First-principles data

1. YCo4Ga8 [I4/mmm], neutral H interstitial, 26-atom cell: N12 D(E) averaged from about 0.4 eV below to about 0.4 eV above E<sub>F</sub> 0.631 states/eV per atom
2. rhombohedral LaIrAl<sub>2</sub>(11-20) slab [R3m, No. 160], thickness t = 6.5 Å: vdW-DF D(E) averaged from about 0.2 eV below to about 0.2 eV above E<sub>F</sub> 0.725 states/eV per atom
3. rhombohedral Rh<sub>3</sub>In<sub>4</sub>(0001) slab [R-3m, No. 166], thickness t = 21.7 Å: GGA-PBEsol surface energy 1.1 J m⁻²
4. LaPtRhGe2 [P4/nmm], (100) surface, 4.3 Å film: BEEF-vdW (remark: doubtful: it includes the strain energy of another functional's geometry) surface energy 1.1 J m⁻²
5. orthorhombic WMo<sub>2</sub>Ge<sub>6</sub>(010) slab [Immm, No. 71], thickness t = 8.2 Å: HSE06 E<sub>vac</sub> − E<sub>F</sub> 4.5 eV
6. orthorhombic La<sub>2</sub>Pd<sub>3</sub>ZnGe<sub>4</sub> [C222, No. 21]: optB88-vdW D(E) averaged from about 0.4 eV below to about 0.4 eV above E<sub>F</sub> 0.415 states/eV per atom
7. orthorhombic LaZn<sub>4</sub> [Cmcm, No. 63]: r²SCAN lattice constant a 6.287 Å, lattice constant b 10.20 Å, unit-cell parameter c 6.035 Å, mass density 6.874 g/cm³, average nearest-neighbor distance ⟨d<sub>NN</sub>⟩ 2.657 Å, average distance from Zn to its 5 nearest neighbors 2.567 Å; vs experiment: a = 6.34, b = 10.312, c = 6.122 Å (296 K, diffraction, on the paper's own axes)
8. triclinic Cu<sub>2</sub>GeSTeSe [P1, No. 1]: HSE06 (remark: doubtful: it includes the strain energy of another functional's geometry) mixing energy relative to Cu<sub>2</sub>GeSSe<sub>2</sub> and Cu<sub>2</sub>GeSTe<sub>2</sub> in the Imm2 structure 11.09 meV/atom
9. triclinic Fe<sub>4</sub>Sb<sub>4</sub>SeS<sub>3</sub> [P1, No. 1]: HSE06 theoretical band-gap energy 1.3 eV
10. infinite-layer SrCuO2 [P4/mmm], Ni substituting for Cu, 1 in 8: r²SCAN (remark: doubtful: the run may have ended in a false, metastable or unconverged electronic or spin state) D(E) averaged from about 0.4 eV below to about 0.4 eV above E<sub>F</sub> 0.224 states/eV per atom, spin polarisation near the Fermi level -27.08 %, net magnetic moment of the simulation cell (spin only) 1.874 Bohr magnetons
11. Sc3HfPd4 [R-3m], Nb substituting for Hf, 1 in 4: rev-vdW-DF2 (remark: doubtful: it includes the strain energy of another functional's geometry) ΔE<sub>sub</sub> 1.6 eV
12. 1T'-TaTe<sub>2</sub>, Hf replacing Ta (site 1 of 2), on 1 of 9 sublattice sites: r2SCAN+D3(BJ) D(E) averaged from about 0.4 eV below to about 0.4 eV above E<sub>F</sub> 0.394 states/eV per atom